Simulation summary

Crystal; Symmetry; Method; Formation energy [eV/atom]; observed
Ga3Ir; #136; DFT (r2SCAN); -0.4; formation enthalpy = -165 kJ/mol (298 K, direct synthesis calorimetry)
Ba2Gd2Sn3Te8; P2; r2SCAN+rVV10; -1.1; -
BNi6P2; #189; DFT (r2SCAN); -0.5; -
Fe2Ga7N9; P31m; r2SCAN+rVV10; -0.6; -
Al2MgSe4; #166; DFT (r2SCAN); -1.1; -
Sr4As2O; I4/mmm; hybrid DFT (HSE06); -1.7; -
As2KRu2; #139; DFT (r2SCAN); -0.5; -
FeO4S; #82; r2SCAN+U; -1.6; FeO4S (phase not stated): formation enthalpy = -928 kJ/mol (298 K)
LiGaB2O5; P1; DFT (r2SCAN); -2.3; -
AgO3Ta; #167; DFT (r2SCAN); -2.2; -
O8PbRb2Se2; #166; DFT (r2SCAN); -1.3; -
CuCoO3; R-3; r2SCAN+rVV10; -1.0; -